DFT results

hexagonal Nb4VN6 [P6_322] by r²SCAN -> atomic volume 10.8 A^3/atom
MgAl2O4 [Cmcm] by r²SCAN -> atomic volume 8.5 A^3/atom; vs observed: MgAl2O4 (Fd-3m): volume = 9.87 Å³/atom (diffraction)
Ti3WN6 [R3] by r²SCAN -> atomic volume 10.6 A^3/atom
tetragonal Mn2FeCo [P4/mmm] by r²SCAN -> atomic volume 12.3 A^3/atom